According to GGA-PBEsol, a 2D form of germanium disulphide (biaxial strain ε∥ = +0.8%) (remark: without LO-TO splitting) has an ω_max(Γ) of 459 cm⁻¹.
According to DFT-LDA, Ru2AsTe [Pmm2, #25] has a min. optical phonon freq. at Γ (imag. as negative) of 60.82 cm⁻¹.
According to GGA-PBE, HfZrIrP [Pm, #6] has a ρ_calc of 11.34 g/cm3, an average nearest-neighbour interatomic distance of 2.603 Å, a lattice constant a of 5.319 Å, a cell parameter along the b axis of 3.794 Å, a cell parameter along the c axis of 7.590 Å and a β angle of the conventional unit cell of 109.6 degrees.
According to GGA-PBEsol, MgInAlO4 [R3m, #160] (+1% uniaxial strain parallel to [1-100]) has a volume per atom of 11.2 Å³ per atom.
According to PET-OMat-S (machine-learned potential), Ga3AlN4 [P-43m, #215] (under biaxial strain of +2% in the (001) plane) has a strain energy per atom of 7.280 meV/atom and a mean in-plane stress (negative in compression) of 5.017 GPa.
According to GGA-PBE, PbCoSO [Cmcm] has a formation energy per atom of -0.52 eV atom⁻¹.
According to r²SCAN, a 2D form of BiSc5Se2Te7 (remark: doubtful) has a valence band maximum below the vacuum level of 5.95 eV.
At the PBE+D3(BJ) level, P4O3S3 [C2, #5] (remark: doubtful) shows a hole effective mass (harmonic mean over directions) of 1.157 m0.
At the GW (G₀W₀@PBE) level, LiCaP [P-62m, #189] shows a calculated band gap of 2.55 eV.
At the r²SCAN level, BaSrHfZrO6 [P2/m] (at 8 GPa) shows a lattice constant a of 5.759 Å, a cell parameter along the b axis of 4.131 Å, a cell parameter along the c axis of 5.762 Å, a ρ_calc of 7.156 g/cm3, an average nearest-neighbour interatomic distance of 2.182 Å and a shortest O–neighbor distance in the first coordination shell of 2.044 Å.
According to LAK, AgAl [R-3m, #166] has an average DOS within approximately ±0.2 eV of the Fermi level of 0.310 states/eV per atom.
According to GGA-PBE, Fe14CoNi [Cmmm] has a magnetic moment of 2.27 μB per atom.
According to GFN1-xTB (tight binding), Si3GeSn2 [Imm2, #44] (+3% uniaxial strain parallel to [010]) has a strain energy per atom of 5.007 meV/atom and a stress along the uniaxial loading direction (positive for tension) of 1.996 GPa.
At the GGA-PBE level, hafnium zirconate [P21/m, #11] (under biaxial strain of -1% in the (001) plane) shows an electron band mass of 0.81 m0.
According to GGA-PBEsol, Hf3ZrN4 [Pm-3m, #221] has a ν (Hill average) of 0.251, a polycrystalline longitudinal sound velocity of 6.407 km/s, a polycrystalline transverse sound velocity of 3.692 km/s and a Debye temperature from elastic wave velocities of 540.8 K.
According to MS2, NiAsO3 [R3c, #161] (remark: not the ground state) has a calculated band gap of 0.00 eV.
At the Stillinger-Weber (force field) level, Zn5S3SeTe [Imm2, #44] shows a volume per atom of 22.3 Å³ per atom.
According to r²SCAN, InAlSb2 [P3m1, #156] (+1% uniaxial strain parallel to [11-20]) has a mean lateral strain ε_lat of -0.248 %.
According to GGA-PBE, ScGaO3 [P63/mmc] has a formation energy per atom of -2.68 eV atom⁻¹.
According to DFT-LDA, Mg5SSe2Te2 [Imm2, #44] has a volume per atom of 27.8 Å³ per atom.
At the PBE0@PBE level, tetragonal strontium zirconium trioxide [I4/mcm, #140] (-1% uniaxial strain parallel to [110]) shows a calculated band gap of 6.24 eV.
According to GGA-PBEsol, barium iron molybdenum oxide [P4/mmm, #123] (P4/mmm chemical order, 67% hetero-pairs) has an average DOS within approximately ±0.4 eV of the Fermi level of 0.315 states/eV per atom, a degree of spin polarisation around EF of -38.07 %, a largest single-site spin moment (m_max) of 3.477 μB and an energy relative to the Fm-3m ordering of 37.39 meV/atom. Experiment gives Ba2FeMoO6 (Fm-3m) an ordered moment of 4.1 μB (for Fe, give or take 0.1, at 10 K, by neutron diffraction, on a powder).
At the GFN1-xTB (tight binding) level, rock-salt indium mononitride [Fm-3m, #225] shows a GH of 73.04 GPa, a modulus of elasticity (Hill average) of 183.7 GPa, an elastic stiffness coefficient c11 of 292.4 GPa, an elastic stiffness coefficient c12 of 42.86 GPa, an elastic stiffness coefficient c44 of 50.25 GPa and a ν (Hill average) of 0.257.
At the CHGNet 0.3.0 (machine-learned potential) level, PbSrFeBiO6 [F-43m, #216] (pressure: 6 GPa) (remark: not the ground state) shows a volume per atom of 13.5 Å³ per atom.